Simulation summary

crystal  case  method  volume [A^3/atom]  measured
tetragonal ZrH2  pressurized to 5 GPa  LDA  8  ZrH2 (I4/mmm) at ambient pressure: volume 9.25 Å³/atom (diffraction)